hybrid DFT (HSE06) run on Pb7Bi2 (P-31m) (remark: doubtful: the k-mesh, or the interpolation on it, may be too coarse) finished: electronic DOS in a window of about ±0.2 eV centered on the Fermi energy = 0.543 states/eV per atom
hybrid DFT (HSE06) run on ordered InP0.5As0.5 (P4/mmm) (remark: doubtful: it includes the strain energy of another functional's geometry) finished: ΔHf = -0.04 eV per atom
SevenNet-0 (machine-learned potential) run on AgCu4NiSn2 (Pm), -1% biaxial strain in the (010) plane finished: average volume per atom = 14.8 Å³ per atom
hybrid DFT (HSE06) run on Sc2Se3 (Immm) finished: ΔHf = -1.46 eV per atom
SevenNet-l3i5 (machine-learned potential) run on SrO4 (C2/c) finished: average volume per atom = 12.8 Å³ per atom
MACE-MPA-0 (machine-learned potential) run on PtCoGeSi (P4mm) finished: elastic tensor component C44 = 71.48 GPa, Poisson's ratio (Hill) = 0.358
DFT-PBEsol run on FeWO4 (P-1) (remark: doubtful: it relaxed to a cell whose proportions differ from the given one's by over 8%) finished: electronic DOS in a window of about ±0.4 eV centered on the Fermi energy = 0.485 states/eV per atom, spin polarization P close to the Fermi level = -99.67 %, largest local magnetic moment (spin contribution) = 3.542 Bohr magnetons; vs measured: FeWO4 (P2/c): ordered moment = 4.75 μB (for Fe, 30 K, neutron powder diffraction)
DFT (r2SCAN) run on W2Mo2CrC5 (Amm2), -3% isotropic strain within the (001) plane (remark: doubtful) finished: elastic strain energy = 50.36 meV per atom
DFT-PBEsol run on Mn2FeCoNi2 (P3m1) finished: electronic DOS in a window of about ±0.2 eV centered on the Fermi energy = 1.454 states/eV per atom, spin polarization P close to the Fermi level = -23.47 %, largest local magnetic moment (spin contribution) = 3.096 Bohr magnetons
DFT-PBEsol run on Hg4AgCuAl2 (R-3m), at the lattice parameters of Au4AgCuAl2 finished: average nearest-neighbor distance = 2.674 Å, average Hg-site bond length (14 nearest neighbors) = 2.909 Å
vdW-DF-cx run on Ca2HfNb3Ir4 (C222) (remark: doubtful: it includes the strain energy of another functional's geometry) finished: ΔHf = -0.47 eV per atom
DFT (r2SCAN) run on SiIn (I-4m2) finished: average volume per atom = 21.2 Å³ per atom